Compound & Space group & Case & Theory & Theoretical smallest direct gap [eV] & experimental value \\
\hline
Li2TiMoO6 & R-3 & on the lattice of Li2HfMoO6 & PBEsol0 & 3.636 & - \\
zincblende gallium antimonide & #216 & - & DFT (r2SCAN) & 0.483 & band gap = 0.73 eV (zincblende, 300 K) \\
germanium difluoride & #62 & +3% uniaxial strain along [010], other dimensions held & HSE06@PBE & 5.622 & - \\
HfSn3O8 & #65 & on the lattice of HfTi3O8 & DFT-PBE & 2.737 & - \\
ZrPN3 & #38 & on the lattice of TiPN3 & GW (G₀W₀@PBEsol) & 2.145 & - \\
SrCaZr2O6 & I-42m & -2% uniaxial strain along [001] & HSE06@PBE & 5.803 & - \\
WMoSe4 & #187 & +1.2% biaxial strain in the (0001) plane & GFN1-xTB (tight binding) & 1.170 & unstrained WMoSe4 (alloy, P63/mmc): smallest direct gap = 1.56 eV (optical absorption at room temperature) \\
wurtzite SiGe & - & -1.2% uniaxial strain along [11-20] & DFT-PBEsol & 0.389 & - \\
Al5C3N & P63mc & - & DFT (r2SCAN) & 1.887 & - \\
W3MoS8 & #44 & -1% biaxial strain in the (010) plane & GFN1-xTB (tight binding) & 1.829 & Mo0.25W0.75S2 (alloy, P63/mmc): band gap = 2.27 eV (1 layer, 300 K, scanning tunnelling spectroscopy) \\
GaAlO3 & R3c & - & BLYP & 3.800 & GaAlO3 (alloy, R-3c): band gap = 6.45 eV (film, XPS energy-loss onset) \\
Y2Sc2AlN5 & #160 & - & DFT-PBE & 1.038 & - \\